At the PET-OMat-S (machine-learned potential) level, In3PAsSb (#156) shows a lowest optical phonon at the zone centre (negative if imaginary) of 31.51 cm⁻¹.
According to PET-OMAD-S (machine-learned potential), ordered InGa0.5Al0.5S3 (#146) (R3 order with 88% unlike pairs) has a shear modulus (Hill average) of 29.65 GPa, a Young's modulus (Hill average) of 79.68 GPa, an elastic constant C11 of 139.3 GPa, an elastic constant C12 of 75.30 GPa, an elastic constant C13 of 52.62 GPa and an elastic constant C33 of 129.1 GPa.
According to r²SCAN+rVV10, ordered W0.5Mo0.5SSe (#8) has a hole mass (harmonic mean over directions) of 0.779 m_e.
According to PET-MAD-S 1.6 (machine-learned potential), ZrMoCN (#164) has a bulk modulus of 253 GPa.
At the PBE+U level, an isolated sheet of FeGaO2Cl2 shows a magnetic moment of 0.0 μB per atom.
According to GGA-PBEsol, ordered Ge0.5Si0.5O2 (#7) (+1.5% uniaxial strain along [010], other dimensions held) has a mean distance to the nearest neighbour of 1.666 Å, a shortest distance from O to its first shell of neighbours of 1.619 Å and a longest distance from O to its first shell of neighbours of 1.756 Å.
According to GGA-PBE, ordered Sn0.5Ge0.5O2 (#65) (+1% uniaxial strain along [001]) has an energy relative to the unstrained cell of 0.993 meV/atom and a uniaxial stress, positive in tension of 2.908 GPa.
According to PBE+D3(BJ), Sn7ZnO8 (#25) (-1.5% biaxial strain in the (001) plane) has a hole mass (harmonic mean over directions) of 1.677 m_e, an energy relative to the unstrained cell of 4.302 meV/atom and a mean in-plane stress, positive in tension of -2.497 GPa.
According to GGA-PBE, ordered PtNiGe0.5Si1.5 (#6) has a shortest distance from Ni to its first shell of neighbours of 2.323 Å and a longest distance from Ni to its first shell of neighbours of 2.920 Å.
At the PET-OMat-S (machine-learned potential) level, Rh2Co3Cu3Al8 (#25) shows a lowest optical phonon at the zone centre (negative if imaginary) of 90.93 cm⁻¹.
According to GGA-PBE, ordered Si0.5Sn0.5 (#156) (+1.5% biaxial strain in the (0001) plane) has a lattice constant a of 4.322 Å, a lattice constant c of 10.57 Å, a density of 4.276 g/cm³, a mean distance to the nearest neighbour of 2.603 Å, a shortest distance from Si to its first shell of neighbours of 2.570 Å and a longest distance from Si to its first shell of neighbours of 2.643 Å.
At the GGA-PBE level, TiTa2Nb2N5 (#12) (-0.5% biaxial strain in the (001) plane) shows a theoretical band gap of 0.0 eV.
At the r²SCAN+D3(BJ)-ATM level, an isolated sheet of BiSbTe2Se (remark: doubtful) shows an electron affinity of 4.7 eV.
At the MS2 level, In3I2Br (#187) shows an electron effective mass of 0.39 electron masses.
At the LAK level, Sn4ZrSe10 (#164) (remark: doubtful: it includes the strain energy of another functional's geometry) shows a formation energy of -0.5 eV per atom.
According to DFT-LDA, SbAlO3 (P4mm) has a hole mass (harmonic mean over directions) of 0.415 m_e.
At the HSE03 level, bismuth telluride (#166) (+2% biaxial strain in the (0001) plane, other dimensions held) shows a theoretical smallest direct gap of 0.424 eV. Experiment gives unstrained Bi2Te3 (R-3m) a smallest direct gap of 0.18 eV.
According to SevenNet-l3i5 (machine-learned potential), barium magnesium niobate (#164) (remark: without LO-TO splitting) has a highest zone-center phonon of 750 cm⁻¹. Experimentally, it has a highest zone-centre phonon of 789 cm⁻¹ (Raman spectroscopy).
At the MACE-MPA-0+D3(BJ) (machine-learned potential) level, SrSc2B2O7 (#155) shows a bulk modulus of 73 GPa.
At the HSE06 hybrid DFT level, GeZr2O6 (#71) shows a theoretical smallest direct gap of 2.314 eV.
At the r2SCAN meta-GGA level, MoRe3S4Te4 (R3m) (remark: doubtful) shows a density of states within about 0.4 eV of the Fermi level of 0.248 states/eV per atom.
According to PET-OMat-S (machine-learned potential), ordered Sn0.25Ge0.75 (#12) has an energy relative to the P-4m2 order of -4.183 meV/atom.
At the GGA-PBEsol level, HfRuNbN3 (Imm2) (at 16 GPa) shows a volume of 11 Å³ per atom.
According to GGA-PBE, rocksalt mercury telluride has a density of states within about 0.2 eV of the Fermi level of 0.609 states/eV per atom and a mean Fermi velocity of 7.887 10⁵ m/s.
According to GLLB-SC, beta-sodium disulfide (+2% biaxial strain in the (0001) plane) has an electron effective mass of 0.65 electron masses.
According to DFT-LDA, breithauptite (nickel antimonide) (+2% uniaxial strain along [0001], other dimensions held) (remark: without LO-TO splitting) has a highest zone-center phonon of 241 cm⁻¹.
According to GGA-PBE, ordered SnS0.5Se0.5 (#123) (-1.6% uniaxial strain along [100]) has a theoretical band gap of 0.0 eV.
At the GGA-PBE level, Ni (Fm-3m) shows a magnetic moment of 0.7 μB per atom. Measurements on it find a saturation moment per atom of 0.6 μB (bulk).
According to PBE+D3, BiSb3Se3Te3 (R3m) (-0.8% uniaxial strain along [100]) has a theoretical band gap of 0.2 eV.
According to GLLB-SC, GeSi2N4 (#9) (-1% biaxial strain in the (001) plane) has a theoretical smallest direct gap of 5.263 eV.
According to HSE06+D3(BJ), ordered Cd0.2Zn0.8S (#160) has a theoretical band gap of 2.8 eV. When Cd0.2Zn0.8S (alloy, F-43m) is measured, the band gap is 3.25 eV (film, 190 nm, optical absorption).
At the GGA-PBEsol level, Au3La (#123) shows an elastic constant C13 of 95.78 GPa, an elastic constant C33 of 128.7 GPa, an elastic constant C44 of 22.10 GPa, a Poisson's ratio (Hill average) of 0.415, a longitudinal speed of sound in a polycrystal of 3.050 km/s and a transverse speed of sound in a polycrystal of 1.164 km/s.